First-principles data

When In2N (R-3m, rhombohedral) is calculated with r²SCAN (remark: without LO-TO splitting), the maximum zone-center phonon frequency (no LO-TO splitting) is 310 cm^-1. When TaMoN2 (Pmma) is calculated with MACE-MPA-0 (machine-learned potential) (remark: without LO-TO splitting), the maximum zone-center phonon frequency (no LO-TO splitting) is 570 cm^-1. We ran GGA-PBEsol on MgCu2SiS4 (Pmn21, orthorhombic) ((010) in-plane biaxial strain of -3.6%, no out-of-plane cell relaxation) (remark: without LO-TO splitting) and found that its maximum zone-center phonon frequency (no LO-TO splitting) is 554 cm^-1. We ran r²SCAN on BaPbF6 (R-3) (remark: without LO-TO splitting) and found that its maximum zone-center phonon frequency (no LO-TO splitting) is 513 cm^-1. When ZnBeSe2 (I-42d) (+4.5% shear strain between [110] and [001]) is calculated with GGA-PBEsol (remark: without LO-TO splitting), the maximum zone-center phonon frequency (no LO-TO splitting) is 528 cm^-1. We ran r²SCAN on RhGeO4 (Cmmm, orthorhombic) (+2% strain applied along the [010] axis) (remark: without LO-TO splitting) and found that its maximum zone-center phonon frequency (no LO-TO splitting) is 780 cm^-1. When Pt7Ni2 (P-31m, trigonal) (biaxially strained by +2.4% in the (11-20) plane) is calculated with r²SCAN (remark: without LO-TO splitting), the maximum zone-center phonon frequency (no LO-TO splitting) is 185 cm^-1. We ran r²SCAN on K2BaCdBiSb (I212121, orthorhombic) (remark: without LO-TO splitting) and found that its maximum zone-center phonon frequency (no LO-TO splitting) is 145 cm^-1. When InCuSb (F-43m, cubic) is calculated with LDA (remark: without LO-TO splitting), the maximum zone-center phonon frequency (no LO-TO splitting) is 128 cm^-1. We ran r2SCAN+D3(BJ) on TiPt2Se5Te (Cm, monoclinic) (remark: without LO-TO splitting) and found that its maximum zone-center phonon frequency (no LO-TO splitting) is 306 cm^-1. We ran r²SCAN on Ca2Ru (Fm-3m) (remark: without LO-TO splitting) and found that its maximum zone-center phonon frequency (no LO-TO splitting) is 191 cm^-1. When iron disilicide (FeSi2) (P4/mmm, tetragonal) ((001) in-plane biaxial strain of -2.4%, no out-of-plane cell relaxation) is calculated with PET-OMat-S (machine-learned potential) (remark: without LO-TO splitting), the maximum zone-center phonon frequency (no LO-TO splitting) is 559 cm^-1. When SnSe2 (R-3m) is calculated with rev-vdW-DF2 (remark: without LO-TO splitting), the maximum zone-center phonon frequency (no LO-TO splitting) is 232 cm^-1. We ran r²SCAN on YTiN2 (R-3m, rhombohedral) (at the lattice parameters of YHfN2) (remark: without LO-TO splitting) and found that its maximum zone-center phonon frequency (no LO-TO splitting) is 520 cm^-1. When NiAu (P4/nmm, tetragonal) (at 4 GPa) is calculated with GGA-PBEsol (remark: without LO-TO splitting), the maximum zone-center phonon frequency (no LO-TO splitting) is 249 cm^-1. We ran GGA-PBEsol on Ta4Ru3 (P6/mmm, hexagonal) (remark: without LO-TO splitting) and found that its maximum zone-center phonon frequency (no LO-TO splitting) is 290 cm^-1. When LaBiRuAlO6 (R3, rhombohedral) (at 12 GPa) is calculated with GGA-PBEsol (remark: without LO-TO splitting), the maximum zone-center phonon frequency (no LO-TO splitting) is 770 cm^-1. When indium monoantimonide (InSb) (R-3m, rhombohedral) is calculated with SevenNet-0 (machine-learned potential) (remark: without LO-TO splitting), the maximum zone-center phonon frequency (no LO-TO splitting) is 49 cm^-1. Experiment gives InSb (zinc blende, F-43m) a highest zone-centre phonon of 180 cm⁻¹ (Raman spectroscopy). When Cr3Ge (Pm-3m, cubic) is calculated with LDA (remark: without LO-TO splitting), the maximum zone-center phonon frequency (no LO-TO splitting) is 303 cm^-1. We ran GGA-PBEsol on TaGa2Al (I-4m2, tetragonal) (remark: without LO-TO splitting) and found that its maximum zone-center phonon frequency (no LO-TO splitting) is 296 cm^-1. When InGaBP3 (P3m1, trigonal) is calculated with GGA-PBEsol (remark: without LO-TO splitting), the maximum zone-center phonon frequency (no LO-TO splitting) is 722 cm^-1. When Sc2AsPSe8 (P1) (on the lattice of Au2AsPSe8) is calculated with rVV10 (remark: without LO-TO splitting), the maximum zone-center phonon frequency (no LO-TO splitting) is 401 cm^-1. We ran GGA-PBEsol on MgHg4SeTe4 (Imm2, orthorhombic) (at 4 GPa) (remark: without LO-TO splitting) and found that its maximum zone-center phonon frequency (no LO-TO splitting) is 318 cm^-1. We ran PET-OMAD-S (machine-learned potential) on Ca6S5Te (C2/m) (remark: without LO-TO splitting) and found that its maximum zone-center phonon frequency (no LO-TO splitting) is 275 cm^-1.